Formula	Symmetry	Case	Method	Remark	Result	expt.
Al$_{2}$CuPd	No. 225	Au$_{\mathrm{Pd}}$, 1 in every 8 substituted	DFT (PBEsol)	-	substitutional energy 1.29 eV	-
NaTl2CrCl6	P-3m1	(11-20) surface, 6.9 Å film	hybrid DFT (HSE06)	-	largest on-site spin moment 2.866 μ_B	-
Al$_{6}$GaNP$_{6}$	No. 8	Mg$_{\mathrm{Al}}$ (site 2 of 6), 1 in every 18 substituted	r²SCAN+D3(BJ)-ATM+SOC	doubtful	substitutional energy 1.38 eV	-
CuLi$_{2}$As	No. 164	Cd$_{\mathrm{Li}}$, 1 in every 36 substituted	DFT (PBEsol)	-	density of electronic states g(E) within roughly 0.4 eV on either side of the Fermi level 0.087 states/eV per atom	-
Sr2ZnTe2F2	P-4m2	Co substituting for Zn, 1 in 4	r²SCAN+rVV10	-	substitutional energy 1.19 eV	-
HfCl$_{2}$Br$_{2}$	No. 13	substitutional vanadium impurity at the Hf site, 1 in every 6 substituted	DSH	doubtful	calculated maximum bandgap in the neighbourhood of the Fermi energy 3.602 eV	-
Y$_{2}$SiS	No. 141	-	hybrid DFT (HSE06)	-	E$_{form}$ -1.60 eV per atom	-
RbKTeF6	P3	neutral Cu interstitial, 27-atom cell	DD-r²SCANH	doubtful	calculated maximum bandgap in the neighbourhood of the Fermi energy 6.145 eV	-
Ir$_{2}$CoAlY$_{2}$	No. 12	-	DFT (PBEsol)	-	mean atomic volume 16.8 Å³ per atom	-
Ni3Sn-type InTi$_{3}$	-	-	r²SCAN+SOC	-	density of electronic states g(E) within roughly 0.4 eV on either side of the Fermi level 1.126 states/eV per atom	-
Zr4N3	R3m	neutral N vacancy (site 1 of 3), 28-atom cell, Zr-rich	MACE-MPA-0 (machine-learned potential)	-	formation enthalpy -0.10 eV	-
In$_{3}$Y$_{9}$O$_{2}$	No. 164	v$_{\mathrm{Y}}^{×}$ (14-fold site), cell size N$_{atoms}$ = 28	hybrid DFT (HSE06)	-	density of electronic states g(E) within roughly 0.4 eV on either side of the Fermi level 0.681 states/eV per atom	-
Cu$_{2}$Ni$_{3}$	No. 166	-	DFT (PBEsol)	-	magnetization M 0.30 μ_B/atom	-
Zr$_{5}$Hf$_{2}$C$_{7}$	No. 166	v$_{\mathrm{Hf}}^{×}$, 42-site supercell, all Δμ = 0 relative to the elemental phases	MACE-MPA-0 (machine-learned potential)	-	formation enthalpy 8.01 eV	-
Cd$_{2}$Ca (10$\bar{1}$0)	No. 194	slab thickness = 10.3 Å	hybrid DFT (HSE06)	-	density of electronic states g(E) within roughly 0.2 eV on either side of the Fermi level 0.513 states/eV per atom	-
Sn$_{2}$Pb$_{3}$S$_{5}$ (100)	No. 12	slab thickness = 10.6 Å	DFT (PBEsol)	doubtful: the gap is so narrow that the bands may be crossed or inverted	calculated minimum direct energy gap 0.254 eV	-
BaTiAs2O8	P-3	-	SevenNet-l3i5 (machine-learned potential)	-	mean atomic volume 15.2 Å³ per atom	-
Cs2Te3	Immm	(100) surface, 4.4 Å film	DFT (LDA)	doubtful: it includes the strain energy of another functional's geometry	γ$_{surf}$ 0.22 J/m^2	-
GaKSe$_{2}$ (001)	No. 15	slab thickness = 5.4 Å	r²SCAN+rVV10	-	ionization potential 5.35 eV	-
InCd$_{2}$CuSe$_{4}$ (010)	No. 8	slab thickness = 4.2 Å	hybrid DFT (HSE06)	-	calculated minimum direct energy gap 2.273 eV	bulk InCd2CuSe4 (alloy, F-43m): band gap = 1.05 eV
TlMgCsF$_{4}$	No. 107	v$_{\mathrm{F}}^{×}$ (2-fold site), cell size N$_{atoms}$ = 35	vdW-DF2	-	calculated maximum bandgap in the neighbourhood of the Fermi energy 3.784 eV; calculated ε(lowest unoccupied) − ε(highest occupied) 0.000 eV	-
AlGa$_{4}$Ag$_{3}$Ca$_{2}$	No. 115	v$_{\mathrm{Ag}}^{×}$ (8-fold site), 30-site supercell, all Δμ = 0 relative to the elemental phases	hybrid DFT (HSE06)	doubtful: it includes the strain energy of another functional's geometry	formation enthalpy 1.14 eV	-
LiNa$_{2}$PSe$_{4}$ (100)	No. 82	slab thickness = 3.6 Å	hybrid DFT (HSE06)	-	calculated minimum direct energy gap 3.054 eV	-
NiCo$_{2}$TiSi$_{2}$ (100)	No. 31	slab thickness = 3.6 Å	hybrid DFT (HSE06)	-	electron affinity (EA) 3.65 eV	-